Simulation summary

SevenNet-l3i5 (machine-learned potential) run on MnFe2Pd4Ni5 [Pmm2, no. 25] finished: V/N = 12.7 Å³/atom
r2SCAN run on YScGa2N4 [I-4, no. 82] finished: V/N = 13.7 Å³/atom
PBEsol run on In2GeGa2Te5 [R3m, no. 160] finished: V/N = 26.6 Å³/atom
rev-vdW-DF2 run on Ge2InSbTe5 [P3m1, no. 156], -0.8% uniaxial deformation along [1-100] finished: V/N = 31.1 Å³/atom
PBE run on Ge4Si [I-4m2, no. 119] finished: V/N = 23.0 Å³/atom
PBEsol run on MgScLuGe2 [Cmmm, no. 65] finished: V/N = 19.7 Å³/atom
PBE run on Ba3DyCrS6 [R-3c, no. 167] finished: V/N = 25.6 Å³/atom
MACE-MPA-0 (machine-learned potential) run on CsKCl2 [R-3m, no. 166], at 2 GPa finished: V/N = 34.2 Å³/atom
r2SCAN run on Ga5AlAs6 [P-4m2, no. 115], at 6 GPa finished: V/N = 21.2 Å³/atom
r2SCAN+D3(BJ)-ATM run on fluorite-type SrCl2 [Fm-3m], +2% biaxial strain in the (001) plane finished: V/N = 29.0 Å³/atom; vs lab value: unstrained SrCl2 (Fm-3m): volume = 28.30 Å³/atom (diffraction)
PBE run on Zn4SnSe5 [R-3m, no. 166] finished: V/N = 20.8 Å³/atom
PET-OMAD-S (machine-learned potential) run on Cd5SSe2Te2 [R3m, no. 160] finished: V/N = 29.7 Å³/atom
rigid-ion Morse (force field) run on CrFeO3 [R3c, no. 161] finished: V/N = 9.7 Å³/atom
SevenNet-l3i5 (machine-learned potential) run on VZn3 [Pm-3m] finished: V/N = 14.1 Å³/atom; vs lab value: volume = 14.24 Å³/atom (diffraction)
PBEsol run on fcc platinum finished: V/N = 15.0 Å³/atom; vs lab value: volume = 15.09 Å³/atom (diffraction)
PBE run on Pt2LaZn [P4/mmm, no. 123] finished: V/N = 19.6 Å³/atom
rev-vdW-DF2 run on WV3SeTe7 [Pm, no. 6], (001) plane strained biaxially by -1% finished: V/N = 23.6 Å³/atom
PBEsol run on Cd3GaN [Pm-3m] finished: V/N = 18.8 Å³/atom
rSCAN run on Ga6P3As2Sb [P3m1, no. 156] finished: V/N = 22.6 Å³/atom
PBEsol+D3(BJ) run on antimony telluride [R-3m, no. 166] finished: V/N = 30.6 Å³/atom; vs lab value: volume = 31.97 Å³/atom (302 K, diffraction)
r2SCAN run on Au2BiScO4 [P-3m1] finished: V/N = 16.0 Å³/atom
EAM (force field) run on CoAl4 [C2/m, no. 12], at 10 GPa finished: V/N = 14.0 Å³/atom
PBE run on Ti2RuFeO6 [R3, no. 146] finished: V/N = 10.5 Å³/atom
rev-vdW-DF2 run on PtTe [R-3m, no. 166], (10-10) plane strained biaxially by -2.4% finished: V/N = 22.6 Å³/atom; vs lab value: unstrained PtTe (R-3m): volume = 22.65 Å³/atom (diffraction)
PBE run on B2 TiFe, (001) plane strained biaxially by +1.2% finished: V/N = 13.2 Å³/atom; vs lab value: unstrained TiFe (Pm-3m): volume = 13.18 Å³/atom (diffraction)
PBEsol run on K2SnGeCl6 [Pm, no. 6] finished: V/N = 29.1 Å³/atom
LDA run on Zn2GeSiN4 [P2_1, no. 4] finished: V/N = 10.5 Å³/atom
PBEsol run on Fe3Co3Si2 [R3m, no. 160], (0001) plane strained biaxially by -4.5% finished: V/N = 10.2 Å³/atom
PET-OMat-S (machine-learned potential) run on Fe4CoPt2Ni [Cm, no. 8], (001) plane strained biaxially by -0.75% finished: V/N = 12.6 Å³/atom
PBEsol run on GeSc2S2Te2 [I-4m2, no. 119] finished: V/N = 24.3 Å³/atom
GFN1-xTB (tight binding) run on CoNi2Si6 [Immm, no. 71] finished: V/N = 14.4 Å³/atom
BLYP run on cubic Cs2NaFeF6 [Fm-3m] finished: V/N = 17.6 Å³/atom; vs lab value: volume = 16.68 Å³/atom (diffraction)